Calculated properties

1. SrPdCuZn in R3m: DFT-r2SCAN atomic volume 21 Å^3/atom
2. CaIn2Sb in P4/mmm, under an applied pressure of 1.5 GPa: HISS atomic volume 26 Å^3/atom
3. ordered In0.25Al0.75As0.75P0.25 in Amm2, +1.5% shear, axes [100] and [001]: PBE0 calculated Eg 2.5 eV
4. ordered Mg0.25Hg0.75Se0.25S0.25Te0.5 in Cm: B3PW91 calculated smallest valence-to-conduction band gap at the same k-point 0.782 eV
5. KLiTlAs in R3m: MVS mh* (harmonic average over directions) 0.554 mₑ
6. Lu2ScCuO6 in P-1: DFT-HSE06 calculated smallest valence-to-conduction band gap at the same k-point 2.286 eV, median ħω of optical transitions 8.345 eV
7. Pb3Zn2Te5 in Cm: DFT-PBEsol formation energy per atom -0.3 eV per atom
8. MgZrCo2 in Fm-3m, +4.5% (110) biaxial strain, out-of-plane dimension fixed: OFR2 DOS near EF (about ±0.2 eV) 0.433 states/eV per atom, Fermi-surface average of vF 2.878 10⁵ m/s
9. TaV3Cu4 in Pmm2: PET-OMat-S (machine-learned potential) bulk modulus K 163 GPa
10. W2GaC in R-3m: DFT (LDA) (remark: doubtful: it includes the strain energy of another functional's geometry) formation energy per atom 0.1 eV per atom
11. Zn2MoO4 in C2/c: DFT-HSE06 calculated Eg 1.1 eV
12. Pt4PdFe7 in P-1: PET-OMat-S (machine-learned potential) lowest zone-center optical phonon frequency (negative if imaginary) 77.34 cm⁻¹
13. MgCdZn4Se6 in P3m1, ε_[1-100] = -0.75%, uniaxial: DFT-PBEsol electron band mass 0.10 mₑ
14. Fe7InN2 in Fm-3m: DFT (LDA) (remark: doubtful: it includes the strain energy of another functional's geometry) formation energy per atom -0.2 eV per atom
15. CeNi2Al3 in P6/mmm: DFT-PBEsol cell parameter a 5.232 Å, c lattice constant 4.000 Å, density 5.927 g/cm^3, mean nearest-neighbour (NN) spacing 2.592 Å; vs experiment: a = 5.329, c = 4.052 Å (polycrystal, powder X-ray diffraction)
16. VCdBr4 in C2/m, spiral order, spins rotating in 120° steps: DFT (LDA) maximum local spin moment 2.750 μB, total energy difference ΔE relative to the FM-initialised state -14.22 meV per V atom